First-principles data

crystal; space group; case; method; remark; result; measured
Co5B2; Cmmm; -; r2SCAN meta-GGA; doubtful: it relaxed to a cell whose proportions differ from the given one's by over 8%; "near-Fermi-level density of states (DOS, window half-width ≈ 0.2 eV) 0.701 states/eV per atom; spin polarization near EF -62.53 %; largest single-site spin moment (m_max) 2.139 μ_B; orbital contribution to the magnetic moment of the most magnetic element 0.054 μ_B"; -
V2TiReS8; Pmm2; -; PBEsol+SOC; -; magnetic moment 0.09 μB per atom; -
Hg3GeS2Se2; Cmmm; -; DFT-LDA; -; near-Fermi-level density of states (DOS, window half-width ≈ 0.2 eV) 0.295 states/eV per atom; -
FeSn4; P4/mcc; +0.5% biaxial strain in the (001) plane; r2SCAN meta-GGA; doubtful; "near-Fermi-level density of states (DOS, window half-width ≈ 0.2 eV) 0.427 states/eV per atom; elastic strain energy 0.701 meV/atom; average in-plane stress (tensile positive) 0.985 GPa"; -
tantalum(IV) telluride; R-3m; -; DFT-LDA; -; near-Fermi-level density of states (DOS, window half-width ≈ 0.2 eV) 0.662 states/eV per atom; -
Zr2InN MAX phase; -; +0.8% biaxial strain parallel to (0001); r2SCAN meta-GGA; -; "near-Fermi-level density of states (DOS, window half-width ≈ 0.2 eV) 0.412 states/eV per atom; elastic strain energy 1.545 meV/atom; average in-plane stress (tensile positive) 1.884 GPa"; -
calcium ferrite-type CaAl2O4; Pnma; -3% biaxial strain in the (001) plane; PET-OMat-S (machine-learned potential); -; "elastic strain energy 21.62 meV/atom; average in-plane stress (tensile positive) -12.47 GPa"; -
barium vanadium trisulfide; Pm-3m; under 6 GPa pressure; DFT-LDA; doubtful; largest single-site spin moment (m_max) 0.269 μ_B; -
ZrMo2S8; P-3m1; -; TASK; -; hole conductivity effective mass (directional harmonic mean) 0.760 m_0; -
ScIn2SiS2; C2/c; under 4 GPa pressure; BEEF-vdW; -; volume per atom 21.4 Å³ per atom; -
Y3ScO6; R-3; +1.5% uniaxial strain parallel to [0001]; TPSSh; -; calculated min. direct gap 5.592 eV; -
D024 TiPt3; P63/mmc; -; MEAM (force field); -; volume per atom 15.3 Å³ per atom; TiPt3 (P-3m1): volume = 14.61 Å³/atom (diffraction)
V8CrTa; C2/m; -; MACE-MPA-0 (machine-learned potential); without LO-TO splitting; top zone-centre optical mode 246 cm-1; -
inverse perovskite Sr3GeO; Pnma; -1.2% uniaxial strain parallel to [010]; PBEsol0; doubtful: the k-mesh, or the interpolation on it, may be too coarse; calculated min. direct gap 1.352 eV; -
Fe2Co5Ni; I4/mmm; -1% uniaxial strain parallel to [001]; DFT-LDA; -; "elastic strain energy 0.474 meV/atom; σ (uniaxial, tension positive) -1.616 GPa"; -
H5PCl2; Imm2; -; r2SCAN+D3(BJ); doubtful; hole conductivity effective mass (directional harmonic mean) 2.605 m_0; -